Q: What does vdW-DF-cx give for CsCl-type AlRu?
A: The net magnetic moment is 0.0 μB/atom.

Task: estimate the BLYP result for monoclinic NiO₄W (remark: in its own antiferromagnetic order).
Answer: net magnetic moment 0.0 μB/atom

Q: What does r2SCAN give for CrNaO₆Si₂ (No. 15)?
A: The net magnetic moment is 0.3 μB/atom.

Task: estimate the PBEsol result for double perovskite Ba₂NiO₆W (remark: in its own antiferromagnetic order).
Answer: net magnetic moment 0.0 μB/atom

Task: estimate the vdW-DF3-opt2 result for NiAs-type NiS.
Answer: net magnetic moment 0.0 μB/atom

Task: estimate the r²SCAN+D4 result for θ-Fe4Al13 (C2/m) (remark: in its own antiferromagnetic order).
Answer: net magnetic moment 0.0 μB/atom

Q: What does RPBE give for α-Gd?
A: The net magnetic moment is 7.7 μB/atom.
Experiment gives it a saturation moment per atom of 7.5 μB (printed per Gd atom).

Task: estimate the revPBE+D3 result for α-MnMoO₄ (No. 12) (remark: D3 may have made this false; in its own antiferromagnetic order).
Answer: net magnetic moment 0.0 μB/atom

Task: estimate the PBE result for A15 Nb₃Sn (No. 223).
Answer: net magnetic moment 0.0 μB/atom

Task: estimate the BLYP result for β1-Ni₃Si.
Answer: net magnetic moment 0.0 μB/atom

Task: estimate the PBE0 result for Cd₂EuP₂ (No. 164).
Answer: net magnetic moment 1.4 μB/atom
When it is measured, the saturation moment per atom is 1.38 μB (trigonal CaAl2Si2-type, 1.8 K, magnetometry).

Task: estimate the RPBE result for delafossite CuFeO2 (R-3m) (remark: in its own antiferromagnetic order).
Answer: net magnetic moment 0.0 μB/atom
As measured, CuFeO2 (R-3m) has a saturation moment per atom of 1.25 μB (delafossite, rhombohedral, powder, in a saturating field, 8 K, pulsed-field magnetization).